Computed values

Within r2SCAN meta-GGA, Heusler InCu2Ce is found to have a log moment slope with log volume of 1.52 and a hydrostatic bulk modulus of 79.8 GPa. Experimentally, it has a bulk modulus of 97 GPa (295 K, powder X-ray diffraction under pressure).
Within r2SCAN meta-GGA, SrCa<sub>2</sub>MgPd (P4/mmm) is found to have a log moment slope with log volume of -0.50 and a hydrostatic bulk modulus of 29.1 GPa.
Sr<sub>6</sub>Pd<sub>2</sub>Au (P-31m) was studied in r2SCAN meta-GGA, where its absorption of a small sphere in water (400 to 700 nm) equals 52 μm²/μm³ and its absorption of a small sphere in water (700 to 1350 nm) equals 6.9 μm²/μm³.
VB4O7 (Cmcm) was studied in r2SCAN+U shifted to the HSE06 gap, where its refractive index at long wavelengths equals 1.75, its electronic permittivity equals 3.06, its refractive index at 589 nm equals 1.76, its birefringence at long wavelengths equals 0.033, its birefringence at 589 nm equals 0.034 and its Abbe number equals 78.